Computed values

formula & space group & system & theory & result & observed \\
\hline
orthorhombic Au$_{7}$AgCoSn$_{3}$ & Imm2, no. 44 & - & PET-OMat-S (machine-learned potential) & min. optical phonon freq. at Γ (imag. as negative) 14.68 cm⁻¹ & - \\
triclinic Co$_{9}$AgCu$_{2}$ & P$\bar{1}$, no. 2 & biaxially strained by -1.5% in the (001) plane & GGA-PBEsol & magnetic moment 1.2 Bohr magnetons per atom & - \\
hcp Ru & P63/mmc & -0.8% biaxial strain in the (0001) plane & CHGNet 0.3.0 (machine-learned potential) & cell volume per atom 14 Å^3/atom & unstrained Ru (P63/mmc): volume = 13.55 Å³/atom (diffraction) \\
cubic MnRhCoSi & F$\bar{4}$3m, no. 216 & (001) in-plane biaxial strain of -3%, no out-of-plane cell relaxation & DFT-LDA & magnetic moment 1.2 Bohr magnetons per atom & - \\